First-principles data

Y₃Sc₃Zn₂N₂ (R3̄m), superlattice with a 1 + 1 repeat
functional: r²SCAN
mean atomic volume: 19 Å³/atom

VRu₃ (Pm3̄m)
functional: r²SCAN
mean atomic volume: 13 Å³/atom

ZnSnO₃, 2D sheet, parallel bilayer, O-on-O stacking
functional: BEEF-vdW
calculated band gap: 0.0 eV

HfZrNi2Cu2Al2 (P3m1), 1 + 1 superlattice
functional: PET-OMat-S (machine-learned potential)
mean atomic volume: 15 Å³/atom

MgZnPN₃ (Cm), superlattice with a 1 + 1 repeat
functional: N12
effective mass of electrons: 0.37 m_e

Hf₄S₂Se₅Te (P3m1)
functional: GGA-PBEsol
density of states within about 0.4 eV of the Fermi energy: 0.187 states/eV per atom

InN (P4₂/mnm)
functional: HSE
E_onset (α = 10 μm⁻¹): 2.702 eV
optical reflectivity at a wavelength of 589 nm: 16.90 %
real part of the complex refractive index at 589 nm: 2.358
k at 589 nm: 0.274
real part of the complex refractive index at 193 nm: 2.096
k at 193 nm: 1.111
experiment: InN (wurtzite, P63mc): refractive index = 3.12 (at 660 nm)

Ba₃Ca₃S₅ (Cm), superlattice with a 1 + 1 repeat
functional: r²SCAN
mean atomic volume: 30 Å³/atom

Ru₂CuAl₃ (Cmmm)
functional: r²SCAN
calculated band gap: 0.0 eV

Cu₃Al (Pmmn)
functional: r²SCAN
calculated band gap: 0.0 eV

CVMo (P3m1), superlattice with a 1 + 1 repeat
functional: r²SCAN
mean atomic volume: 12 Å³/atom

Mo₂CoCu (Pmm2)
functional: r²SCAN
mean atomic volume: 13 Å³/atom

AgInTe₂ (Pmn2₁)
functional: HSE
mean atomic volume: 35 Å³/atom
experiment: AgInTe2 (I-42d): volume = 33.02 Å³/atom (diffraction)

GdRh₃C (Pm3̄m)
functional: HSE
largest local spin magnetic moment μ_spin: 6.891 μ_B

Heusler NbCo₂Ga
functional: r2SCAN+SOC
density of states within about 0.4 eV of the Fermi energy: 0.248 states/eV per atom
largest local spin magnetic moment μ_spin: 1.142 μ_B
largest magnitude of the atomic orbital moment μ_L: 0.031 μ_B

Sb₂S₂Te, 2D sheet
functional: LDA
remark: doubtful: it includes the strain energy of another functional's geometry
ΔH_f: -0.2 eV/atom

Sr₂Ag₂Bi₂Se₃S₃ (Pm), superlattice with a 1 + 1 repeat
functional: r2SCAN+D3(BJ)
remark: doubtful: it includes the strain energy of another functional's geometry
ΔH_f: -1.0 eV/atom

SrMgO₄ (C2)
functional: HSE
directional harmonic mean hole mass ⟨1/m_h*⟩⁻¹: 1.848 m_e

HfZrFeNi (Amm2)
functional: SevenNet-0 (machine-learned potential)
ΔH_f: -0.4 eV/atom

Ce₂Au₂SiGe (P3m1), superlattice with a 1 + 1 repeat
functional: GGA-PBEsol
mean atomic volume: 21 Å³/atom

GdZn₂SiGe (P4/mmm), superlattice with a 1 + 1 repeat
functional: GGA-PBEsol
mean atomic volume: 18 Å³/atom

Ba₂ScBiN₆ (P4/mmm), superlattice with a 1 + 1 repeat
functional: HSE
calculated band gap: 0.0 eV

Eu4Bi2O (I4/mmm)
functional: GGA-PBEsol
calculated band gap: 0.0 eV

linzhiite (FeSi₂)
functional: PET-OMat-S (machine-learned potential)
mean atomic volume: 13 Å³/atom
experiment: volume = 12.47 Å³/atom (diffraction)